Computed values

Formula; Symmetry; Case; Theory; Remark; Result; expt.
PbSi3Ge8; P1; -; PET-OMat-S (machine-learned potential); -; cell volume per atom 24.2 Å³/atom; -
1T-VSe2; P-3m1; +4.5% shear strain between [1-100] and [11-20]; BEEF-vdW; -; net magnetization 0.28 Bohr magnetons per atom; -
Ba3NiO4; R-3c; -; r2SCAN; -; maximum spin magnetic moment on a single atom 1.373 μ_B; -
YIr2Al3; P6/mmm; -; PBEsol; -; "out-of-plane (c-axis) ρλ product 7.348 10⁻¹⁶ Ω m²; isotropic Poisson ratio (VRH) 0.279; aggregate compressional wave velocity V_P 5.352 km s⁻¹; speed of sound (shear waves, polycrystal) 2.964 km s⁻¹; Debye temperature from elastic wave velocities 383.4 K"; -
c-boron arsenide; -; ε = +3% along [001], all other strain components zero; LDA; without LO-TO splitting; ω_max(Γ) 683 cm-1; unstrained BAs (zinc blende, F-43m): highest zone-centre phonon 698 cm⁻¹ (single crystal, 294 K, Raman spectroscopy)
Sr4CaS5; I4/mmm; -; r²SCAN+D4; -; computed smallest direct gap 2.942 eV; -
HgZn2CdSSe3; Cm; biaxially strained by -1.5% in the (001) plane; Stillinger-Weber (force field); without LO-TO splitting; ω_max(Γ) 429 cm-1; -
Pb4SiGe3; P3m1; -0.75% biaxial strain in the (10-10) plane; r2SCAN; -; "density of electronic states g(E) within roughly 0.2 eV on either side of the Fermi level 0.131 states/eV per atom; strain energy per atom 0.928 meV per atom; mean biaxial stress (tension positive) -0.664 GPa"; -